[DFT (PBE)] Sc8InGaAl2N12 (space group P-1), -1.5% biaxial strain in the (001) plane (remark: without LO-TO splitting): highest zone-center phonon = 706 cm⁻¹
[rSCAN] Pt8Ge3Si5 (space group Pm), under biaxial strain of +0.5% in the (001) plane: density of states within about 0.4 eV of the Fermi level = 0.251 states/eV per atom
[DFT (PBEsol)] fcc calcium metal (space group Fm-3m): density of states within about 0.2 eV of the Fermi level = 1.290 states/eV per atom, mean Fermi velocity = 3.647 10⁵ m/s, shear modulus (Hill average) = 8.07 GPa, Young's modulus (Hill average) = 21.07 GPa, elastic constant C11 = 22.87 GPa, elastic constant C12 = 15.63 GPa; vs expt.: shear modulus = 7.85 GPa (fcc (A1)), Young's modulus = 21 GPa (fcc), C11 = 27.8 GPa (inelastic neutron scattering), C12 = 16 GPa (single crystal)
[HSE06 hybrid DFT] BST 50/50 (BaSrTi2O6) (space group P4mm): computed smallest direct gap = 3.637 eV; vs expt.: BaSrTi2O6 (alloy, Pm-3m): smallest direct gap = 3.96 eV (film, optical transmittance)
[DFT (PBEsol)] wurtzite AlSb (space group P63mc), +1.5% biaxial strain in the (0001) plane: computed smallest direct gap = 0.731 eV; vs expt.: unstrained AlSb (F-43m): smallest direct gap = 2.3 eV
[r²SCAN+D3(BJ)] Ga2AlBAs4 (space group Pmm2): computed band gap = 0.60 eV
[DFT (PBE)] Al2GeSiO7 (space group Cm) (remark: doubtful: it includes the strain energy of another functional's geometry): formation energy = -2.45 eV per atom
[DFT (PBE)] Se2MoO9 (space group Cmmm), under 3 GPa: computed band gap = 0.00 eV
[rev-vdW-DF2] zinc monoxide (ZnO) (space group P4_2/mnm): bulk modulus = 125 GPa; vs expt.: ZnO (wurtzite (B4), P63mc): bulk modulus = 144 GPa (ultrasonic pulse technique)
[HSE06@PBE] SnGeO2 (space group Pnma): computed smallest direct gap = 3.274 eV
[DFT (PBE)] HgZnTe2 (space group R3m) (remark: doubtful): elastic constant C44 = 14.84 GPa, Poisson's ratio (Hill average) = 0.318, longitudinal speed of sound in a polycrystal = 3.012 km/s, transverse speed of sound in a polycrystal = 1.557 km/s, elastic Debye temperature = 162.1 K
[DFT (PBE)] YCoSn (space group Pnma): magnetic moment = 0.00 μB per atom
[r2SCAN meta-GGA] Al6N5Sb (space group Cm): mean distance from the Sb site to its 4 nearest neighbours = 2.449 Å
[DFT (PBE)] InGaN2 (space group P3m1), at 8 GPa: lattice constant a = 3.332 Å, lattice constant c = 5.474 Å, density = 6.707 g/cm³, mean distance to the nearest neighbour = 1.984 Å, shortest distance from In to its first shell of neighbours = 2.091 Å, longest distance from In to its first shell of neighbours = 2.154 Å
[revTPSS] ReMo3S4Se4 (space group Pm) (remark: doubtful: it includes the strain energy of another functional's geometry): formation energy = -0.64 eV per atom
[DFT (PBEsol)] In2Al3As5 (space group C2), -1% biaxial strain in the (001) plane: electron effective mass = 0.07 electron masses
[DFT (PBEsol)] Hf2TiVO8 (space group Pm) (remark: doubtful: it includes the strain energy of another functional's geometry): formation energy = -3.06 eV per atom
[PET-OMat-S (machine-learned potential)] hcp copper, under biaxial strain of +1.2% in the (11-20) plane: energy relative to the unstrained cell = 2.287 meV/atom, mean in-plane stress, positive in tension = 2.599 GPa
[DFT (PBE)] 4H-elemental silicon, under biaxial strain of +2% in the (11-20) plane: electron effective mass = 0.33 electron masses; vs expt.: unstrained Si (phase not stated): electron mass = 0.19 m_e (smallest effective mass)
[PBE+D3(BJ)] hafnium pentatelluride (HfTe5) (space group Cmcm): lattice constant a = 3.956 Å, lattice constant b = 14.26 Å, lattice constant c = 13.49 Å, density = 7.127 g/cm³, mean distance to the nearest neighbour = 2.889 Å, shortest distance from Te to its first shell of neighbours = 2.796 Å; vs expt.: a = 3.971, b = 14.499, c = 13.729 Å (295 K, powder diffraction, on the paper's own axes), density = 6.858 g/cm³ (X-ray lattice constants)
[DFT (PBE)] Ni4N (space group P-43m), +2% biaxial strain in the (001) plane: density of states within about 0.2 eV of the Fermi level = 0.877 states/eV per atom, energy relative to the unstrained cell = 0.346 meV/atom, mean in-plane stress, positive in tension = 0.313 GPa
[r2SCAN meta-GGA] CuZnS2 (space group P-4m2): computed band gap = 0.00 eV
[MACE-MPA-0 (machine-learned potential)] Ge3Si5 (space group P3m1), under biaxial strain of -3% in the (0001) plane: energy relative to the unstrained cell = 24.24 meV/atom, mean in-plane stress, positive in tension = -6.223 GPa
[r2SCAN meta-GGA] GeSc2Se2Te2, sheet, -1% biaxial strain in its plane: density of states within about 0.2 eV of the Fermi level = 0.234 states/eV per atom